First-principles data

monoclinic In$_{4}$Se$_{3}$S [Pm, no. 6]; PBE0; calculated band-gap energy: 1.57 eV
hexagonal MoWN$_{2}$ [P$\bar{6}$m2, no. 187]; r2SCAN; DOS within ~0.2 eV of E$_{F}$: 0.518 states/eV per atom; Fermi velocity averaged over the Fermi surface: 6.345 10⁵ m/s
Ca2N, (11-20) film, about 9 Å thick, with Mg for the outermost Ca; PBEsol; DOS within ~0.2 eV of E$_{F}$: 0.357 states/eV per atom
hcp Pd [P63/mmc], (0001) surface, 4.6 Å film; PBEsol; work function Φ: 5.37 eV [observed: Pd (phase not stated): work function = 5.2 eV (approximate, in vacuum)]
Bi3SbTe6, sheet; PBEsol+D3(BJ); electron affinity: 4.57 eV
rhombohedral ZrTa$_{6}$C$_{7}$ [R$\bar{3}$m, no. 166], molybdenum substituting for tantalum (Mo$_{Ta}$) (site 1 of 3), 16.7% Mo; PBEsol; a: 3.151 angstrom; c-axis length: 53.92 angstrom; ⟨d$_{NN}$⟩ (dopant site, 6-fold coordination): 2.193 angstrom; relative change in volume per atom: -1.094 %
cubic diamond (C), (111) surface, 4.1 Å film, hydrogen-capped; PBEsol; ionization potential: 3.93 eV
Mg4STe3 [P3m1]; PBE; a: 4.469 angstrom; c-axis length: 14.51 angstrom
trigonal GaAlN$_{2}$ [P3m1, no. 156], neutral gallium vacancy (V$_{Ga}$) (site 1 of 2), 32-atom cell, from the pure elements; PBE; defect formation energy: 7.05 eV
monoclinic Li$_{2}$CO$_{3}$ [C2/m, no. 12]; PBE; ΔE$_{f}$: -1.83 eV per atom [observed: Li2CO3 (C2/c): formation enthalpy = -1215.9 kJ/mol (298 K)]
BiSbTe$_{2}$Se, nanosheet; PBE+D3(BJ) (remark: doubtful); ionization potential: 5.46 eV
half-Heusler LuNiSb [F-43m]; r2SCAN; hole conductivity effective mass (directional harmonic mean): 0.211 mₑ [observed: hole mass = 1.2 m_e (300 K, density-of-states mass)]